Calculations on monoclinic Ge8S4TeSe3 in Cm, #8 with revPBE yield a calculated E_gap of 0.64 eV.
With PBEsol, we obtain for Bi substituting for S (next to 3 Rh) in a sheet of SbRhS4 (6.25% Bi) (remark: doubtful) a workfunction of 5.46 eV.
With PBE, we obtain for the (11-20) facet of hexagonal close-packed Os (12.4 Å thick film) a workfunction of 4.78 eV. Measurements on Os (P63/mmc) find a work function of 5.9 eV.
With optB88-vdW, we obtain for a neutral H interstitial in Mo6InAs in Pm-3 (32-atom cell, from the pure elements) (remark: doubtful: it includes the strain energy of another functional's geometry) an E_form of 0.57 eV.
Calculations on the (100) facet of tetragonal HfNi2Si2 in I4/mmm, #139 (5.6 Å thick film) with PBE yield a workfunction of 4.58 eV.
With PBE, we obtain for zinc-blende CuO a D(E) averaged from about 0.4 eV below to about 0.4 eV above EF of 1.068 states/eV per atom.
With r²SCAN, we obtain for monoclinic ordered Sn0.2Ge0.8 in Cm, #8 a D(E) averaged from about 0.4 eV below to about 0.4 eV above EF of 0.040 states/eV per atom.
Calculations on a neutral C vacancy in 3C-SiC in F-43m (32-atom cell, Si-rich) with PBE (remark: doubtful: it includes the strain energy of another functional's geometry) yield an E_form of 4.25 eV.
With PBEsol, we obtain for the (001) surface of bcc Fe in Im-3m (8.5 Å film) a magnetic moment per atom of 2.48 Bohr magnetons per atom.
Calculations on rhombohedral BiI3 with PBE0@PBE yield a calculated Eg (direct) of 3.677 eV. In the lab, it shows a smallest direct gap of 1.96 eV (single crystal, spectroscopic ellipsometry).
With PBE+D3(BJ), we obtain for As substituting for Te (site 3 of 6) in BiSb3Te6 in P1 (1 in 18) a calculated E_gap (HOMO-LUMO) of 0.000 eV.
Calculations on the (110) facet of tetragonal ordered Mg0.5Zn0.5O in P4/mmm, #123 (8.4 Å thick film) with LDA yield an E_vac − E_CBM of 3.39 eV.
Calculations on sulfur-site arsenic (site 2 of 3) in trigonal ordered HfS1.75Se0.25 in P3m1, #156 (sublattice concentration 1/21) with PBE (remark: doubtful: it includes the strain energy of another functional's geometry) yield a substitutional energy of 2.90 eV.
With r²SCAN, we obtain for the (110) facet of cubic CoCuAl in F-43m, #216 (3.9 Å thick film) a workfunction of 4.24 eV.
Calculations on the (110) surface of half-Heusler MgCuBi in F-43m (6.7 Å film) with PBE+D3(BJ) (remark: doubtful: it includes the strain energy of another functional's geometry) yield a surface energy of 0.97 J/m2.
Calculations on cubic CdTe with r²SCAN yield a mean atomic volume of 35.2 Å³ per atom. When CdTe (F-43m) is measured, the volume is 34.01 Å³/atom (diffraction).
With PBE, we obtain for the (010) facet of monoclinic PtNiGe2 in P21/m, #11 (5.4 Å thick film) (remark: doubtful: it includes the strain energy of another functional's geometry) a surface energy of 1.29 J/m2.
With PBEsol, we obtain for the (111) facet of alpha-Sn in Fd-3m, #227 (11.3-Å-thick slab passivated with hydrogen) (remark: doubtful: the gap is so narrow that the bands may be crossed or inverted) a calculated Eg (direct) of 0.058 eV. When bulk Sn (Fd-3m) is measured, the band gap is 0 eV (at an unstated temperature).
Calculations on a neutral copper-on-aluminum antisite defect in tetragonal CoCuAl2 in P4/mmm, #123 (32-site supercell, all Δμ = 0 relative to the elemental phases) with LDA (remark: doubtful: it includes the strain energy of another functional's geometry) yield an E_form of 1.10 eV.
With PBE+D3(BJ), we obtain for a 2D sheet of orthorhombic WMoSe3Te in Pmn21, #31 (1 ML) a hole effective mass (harmonic mean over directions) of 0.596 m0.
Calculations on the (010) facet of baddeleyite TiO2 (7.3 Å thick film) with PBEsol yield an ionization energy of 5.72 eV. When TiO2 (phase not stated) is measured, the ionisation energy is 7.3 eV.
Calculations on a 2D sheet of tetragonal AgPb4O4Cl in P4/n, #85 (2L) with rev-vdW-DF2 yield an ionization energy of 5.75 eV.
Calculations on a 2D sheet of 2H-TaS2 (4L) with rVV10 yield a D(E) averaged from about 0.2 eV below to about 0.2 eV above EF of 0.824 states/eV per atom.
Calculations on monoclinic HfTiN2Cl2 in P21/m, #11 with LDA+U (remark: doubtful) yield a hole effective mass (harmonic mean over directions) of 0.467 m0.
Calculations on the (110) surface of Ni2CuAl in Pmm2 (6.2 Å film) with PBEsol yield a workfunction of 4.90 eV.
With LAK, we obtain for silicon-site aluminum (site 2 of 3) in monoclinic ordered Sn0.3Ge0.4Si0.3 in Cm, #8 (sublattice concentration 1/9) a calculated widest gap in the density of states around EF of 0.330 eV and a calculated E_gap (HOMO-LUMO) of 0.000 eV.
Calculations on the (10-10) facet of anti-NiAs-type NbN (5.2 Å thick film) with PBE yield a workfunction of 3.55 eV. As measured, NbN (phase not stated) has a work function of 3.92 eV.
With MEAM (force field), we obtain for the (100) surface of PtNi3 in C2/m (8.5 Å film) a surface energy of 1.61 J/m2.
With PBE+D3(BJ), we obtain for a 2D sheet of hexagonal WS2 in P63/mmc, #194 (1 ML) a formation energy from the elements of -0.85 eV/atom.
With PBE, we obtain for monoclinic ordered Hf0.5Zr0.5O2 in P21/m, #11 a mean atomic volume of 11.4 Å³ per atom.
With LDA, we obtain for the (100) facet of C54-TiSi2 (4.8 Å thick film) a D(E) averaged from about 0.2 eV below to about 0.2 eV above EF of 0.605 states/eV per atom.
Calculations on InBNSb in P3m1 with rev-vdW-DF2 yield a mean atomic volume of 17.9 Å³ per atom.